| Compound | Symmetry | Case | Method | Calculated band gap Eg [eV] | observed |
|---|---|---|---|---|---|
| ilmenite-type zinc metastannate | - | (0001) plane strained biaxially by +1.5% | GLLB-SC | 3.31 | unstrained ZnSnO3 (R-3): optical gap = 3.7 eV (at an unstated temperature, by optical absorption) |
| ScAgS2 | P-42_1m | at the lattice parameters of ScAgSe2 | DFT (r2SCAN) | 1.12 | - |
| cesium bromide | R3m | - | GW (G0W0 from HSE06) | 6.94 | CsBr (Pm-3m): band gap = 7.3 eV |
| RbBe2F5 | C2 | - | MS0 | 8.05 | - |
| MgZn3S2Se2 | Amm2 | - | GW (G0W0 from r2SCAN) | 3.19 | - |
| Sc6Bi2PS3 | C2/m | - | r2SCAN+SOC | 0.00 | - |
| LaPtSb | P6_3mc | - | WC | 0.00 | - |
| ordered In0.5Ga0.5S | R3m | (0001) plane strained biaxially by -1% | rev-vdW-DF2 | 1.00 | - |
| KMgSb | P4/nmm | - | AM05 | 1.37 | - |
| CuAlSeS | Pm | - | optPBE-vdW | 2.60 | - |
| AlTe | Fm-3m | - | vdW-DF-C09 | 0.00 | - |
| RhPS | P2_13 | at the lattice parameters of RhPSe | DFT (PBEsol) | 1.27 | - |
| PtS2 | R-3m | -1.2% biaxial strain in the (0001) plane | rev-vdW-DF2 | 0.64 | unstrained PtS2 (P-3m1): band gap = 0.95 eV (layer-type structure) |
| KNaTeBr4Cl2 | C2 | - | hybrid DFT (HSE06) | 3.34 | - |
| Mn2FeNi | Pmm2 | - | hybrid DFT (HSE06) | 0.00 | - |
| KS8 | I4/mmm | - | hybrid DFT (HSE06) | 0.00 | - |